DFT results

## GaSrO (space group P4/nmm)
r2SCAN results
volume: 20.4 Å³ per atom

## Hf₂TeO₆ (space group C2/c)
r2SCAN+rVV10 results
volume: 12.0 Å³ per atom

## SnInSiSb (space group P1)
r2SCAN+rVV10 results
volume: 30.9 Å³ per atom

## Hg3BeS4 (space group I-42m)
r2SCAN+rVV10 results
volume: 22.1 Å³ per atom

## PoTeSe (space group P213)
rev-vdW-DF2 results
volume: 32.7 Å³ per atom

## InMnYO₅ (space group Pnma)
r2SCAN+U results
volume: 12.0 Å³ per atom

## VBO4 (space group I41/amd)
HSE06 results
volume: 7.8 Å³ per atom

## vanadium(III) oxyfluoride (space group Cmmm)
r2SCAN+U results
volume: 10.6 Å³ per atom

## PuPbTe₂ (space group R-3m)
r2SCAN+rVV10 results
volume: 33.7 Å³ per atom

## ScLaSr₃As₄ (space group P2₁/m)
r2SCAN results
volume: 30.2 Å³ per atom

## Ru₂MnSe₅ (space group Pca2₁)
r2SCAN+rVV10 results
volume: 18.7 Å³ per atom

## Ga₂PtCaO₅ (space group Pnma)
r2SCAN results
volume: 13.0 Å³ per atom

## Ba₂Ge (space group P4/nmm)
r2SCAN results
volume: 40.2 Å³ per atom
experimental value: Ba2Ge (Pnma): volume = 38.42 Å³/atom (diffraction)

## Os₄Ru₅Ti₇Sb₄ (space group R3m)
r2SCAN results
volume: 16.2 Å³ per atom

## VHfAlO₆ (space group Pna2₁), NSP calculation
r2SCAN results
volume: 9.8 Å³ per atom

## NbMnP₂O₆ (space group P1)
r2SCAN+U+rVV10 results
volume: 12.3 Å³ per atom